Simulation summary

Crystal; Space group; Case; Functional; Remark; Result; experiment
ScGaF₆; R-3; -; DFT-PBE; doubtful; electron effective mass 0.97 m_e; -
NaCl-type rubidium bromide(001) surface; -; thickness t = 17.0 Å; LDA (VWN); -; calculated band gap 4.02 eV; bulk RbBr (Fm-3m): band gap 7.5 eV (at an uncertain temperature)
ordered Sn₀.₃₇₅Si₀.₆₂₅; Pm; -; DFT (LDA); -; formation energy 0.11 eV/atom; -
Fe2CoNi; Pmma; -; DFT-r2SCAN; -; magnetic moment 1.97 μB/atom; -
WIrO4; Cmmm; (010) surface, 13.4 Å film; DFT-PBEsol; -; "mean distance to the nearest neighbour 1.958 Å; distance between the film's outermost nuclei 12.52 Å; shortest distance between two atoms 1.910 Å"; -
ordered In₀.₅Ga₀.₅S₀.₅Se₀.₅; R3m; sheet, thickness 1 layer; DFT-HSE06; -; ionization potential 6.39 eV; -
ordered W₀.₅Mo₀.₅O₃; Pm; sheet, thickness 1 layer; r2SCAN+rVV10; doubtful: it includes the strain energy of another functional's geometry; formation energy -2.12 eV/atom; -
tetragonal gamma-lithium aluminate; -; neutral vacant Al site (Va_Al), 32 atoms per supercell, pure elements as reference; BLYP; doubtful: it includes the strain energy of another functional's geometry; formation energy 12.76 eV; -
BiSbTe₃; R3m; sheet, thickness 1 layer; PBE+rVV10L; -; ionization potential 5.11 eV; -
MoAs₂ (molybdenum diarsenide); I4/mmm; (100) slab, thickness t = 8.4 Å; DFT-PBEsol; -; surface energy 1.10 J/m2; -
Pb2ZrHfO6; I4/m; -; SevenNet-0 (machine-learned potential); -; highest zone-centre vibration of the computed cell 767.0 cm⁻¹; -
Na₂GeO₃ (sodium germanate); Cm; Al-on-Ge substitution (Al_Ge), site fraction 1/6; DFT-PBE; -; "net spin moment of the cell 1 μB; largest spin moment on one atom 0.399 μB"; -
C1b MnAuSb; -; Ti-on-Mn substitution (Ti_Mn), site fraction 1/8; DFT-PBEsol; not the ground state; "net spin moment of the cell 32.73 μB; largest spin moment on one atom 4.069 μB"; -
GaB₃As₃Sb; Pmm2; neutral B-on-As antisite defect (B_As) (site 2 of 3), supercell size: 32 atoms; DFT-PBE; -; calculated gap between filled and empty levels 0.000 eV; -
LiInF₄(010) surface; Pbcn; thickness t = 11.7 Å; DFT-PBEsol; -; ionization potential 9.31 eV; -
CdZnGa4O8; F-43m; -; DFT (LDA); -; volume 10.7 Å³/atom; -
RuFeCl₆; R3; sheet, 2-layer slab; DFT (LDA); doubtful; magnetic moment 0.60 μB/atom; -
beta-Si3N4; P63/m; (0001) surface, 7.3 Å film; revPBE+D3; -; electron affinity 3.89 eV; Si3N4 (amorphous): electron affinity 2 eV
Heusler MnNi₂Ge; Fm-3m; -; DFT (LDA); -; "density of states within about 0.2 eV of the Fermi level 0.642 states/eV per atom; mean Fermi velocity 4.205 10⁵ m/s; spin polarisation near the Fermi level -21.97 %; largest spin moment on one atom 3.681 μB"; -
calcium carbide-II; C2/c; P-on-C substitution (P_C), site fraction 1/16; DFT-r2SCAN; -; substitution energy 1.24 eV; -
HfSnO₄; Pmma; N-on-O substitution (N_O) (next to 1 Hf and 1 Sn), 12.5% N doping; DFT-r2SCAN; -; "lattice constant a 3.998 Å; lattice constant b 6.472 Å; lattice constant c 9.362 Å; mean distance from the doped site to its 2 nearest neighbours 2.029 Å; change in volume per atom -0.715 %"; -
ZnBi; Pbca; -; WC; -; density of states within about 0.4 eV of the Fermi level 0.160 states/eV per atom; -
AlB₃N₄; -; sheet; r2SCAN+D4; doubtful: it includes the strain energy of another functional's geometry; energy of mixing from BN and AlN as such sheets 272.6 meV/atom; -
GeSi2; P-1; neutral Ge vacancy (next to 2 Ge and 2 Si), 24-atom cell; DFT-PBE; -; "mean outward shift of the defect site's first shell of neighbours -0.166 Å; largest shift of a host atom 0.413 Å"; -